First-principles data

Formula & Space group & observed & Theory & Result \\
\hline
ScFe4P2 (scandium iron phosphide) & #136 & - & DFT (r2SCAN) & magnetization 1.27 T; degree of spin polarisation at the Fermi energy -44 % \\
V4O9 (vanadium oxide) & #62 & - & DFT (r2SCAN) & magnetization 0.16 T; degree of spin polarisation at the Fermi energy 100 % \\
PaOBr2 & #160 & - & r2SCAN+rVV10 & magnetization 0.12 T; degree of spin polarisation at the Fermi energy 100 % \\
Nb3MoO8 (niobium molybdenum oxide) & #8 & - & DFT (r2SCAN) & magnetization 0.16 T; degree of spin polarisation at the Fermi energy -69 % \\
tetragonal Heusler Rh2FeSb & - & Rh2FeSb (phase not stated): saturation moment per atom = 0.7 μB (77 K, in 7 kOe) & DFT (r2SCAN) & magnetization 0.70 T; degree of spin polarisation at the Fermi energy -36 % \\
MnIrCl6 & C2 & - & r2SCAN+U+rVV10 & magnetization 0.25 T; degree of spin polarisation at the Fermi energy 100 % \\
cubic perovskite SrCoO3 & #221 & saturation moment per atom = 0.5 μB (cubic perovskite) & DFT (r2SCAN) & magnetization 0.64 T; degree of spin polarisation at the Fermi energy -62 % \\
intermetallic Ta2Ru & #139 & - & DFT (r2SCAN) & magnetization 0.048 T; degree of spin polarisation at the Fermi energy 42 % \\
intermetallic Ba2PdAl & #160 & - & r2SCAN+rVV10 & magnetization 0.057 T; degree of spin polarisation at the Fermi energy -36 % \\
CuMn3(PO4)4 & #6 & - & r2SCAN+U & magnetization 0.44 T; degree of spin polarisation at the Fermi energy 100 % \\
intermetallic La5ScZn4 & #123 & - & DFT (r2SCAN) & magnetization 0.014 T; degree of spin polarisation at the Fermi energy 12 % \\
CuTa2(P2O7)3 & #14 & - & DFT (r2SCAN) & magnetization 0.030 T \\
CuMn2O4 & I41/amd & - & r2SCAN+U & magnetization 1.10 T; degree of spin polarisation at the Fermi energy 100 % \\
Cu3Au-type MnNi3 & - & saturation magnetisation = 1.09 T (0 K, atomically ordered, absolute saturation) & DFT (r2SCAN) & magnetization 1.45 T; degree of spin polarisation at the Fermi energy -30 % \\
Ag2IrCl6 (silver iridium chloride) & #148 & - & r2SCAN+rVV10 & magnetization 0.056 T; degree of spin polarisation at the Fermi energy -72 % \\
gamma′-Co4N & - & - & DFT (r2SCAN) & magnetization 1.58 T; degree of spin polarisation at the Fermi energy -78 % \\
Mn3Cl7F & #8 & - & r2SCAN+U+rVV10 & magnetization 0.63 T; degree of spin polarisation at the Fermi energy 100 % \\
AlCrTaO6 (aluminum chromium tantalum oxide) & #102 & - & DFT (r2SCAN) & magnetization 0.26 T \\
EuYbH2I2 & #99 & - & r2SCAN+rVV10 & magnetization 0.57 T \\
Pt3AlO8 & R-3m & - & r2SCAN+rVV10 & magnetization 0.085 T; degree of spin polarisation at the Fermi energy -88 % \\
BaLaMn2O6 (barium lanthanum manganese oxide) & #123 & saturation moment per atom = 0.6 μB (A-site ordered perovskite, tetragonal, in 5 T field, magnetization) & DFT (r2SCAN) & magnetization 0.69 T; degree of spin polarisation at the Fermi energy 100 % \\
intermetallic BaSr3Ir & #36 & - & r2SCAN+rVV10 & magnetization 0.015 T; degree of spin polarisation at the Fermi energy -2 % \\
Cu2V6O15 & P-1 & - & DFT (r2SCAN) & magnetization 0.027 T; degree of spin polarisation at the Fermi energy 17 % \\
L10 FePd & #123 & FePd (tetragonal, P4/mmm): saturation magnetisation = 1.39 T & DFT (r2SCAN) & magnetization 1.49 T; degree of spin polarisation at the Fermi energy -59 % \\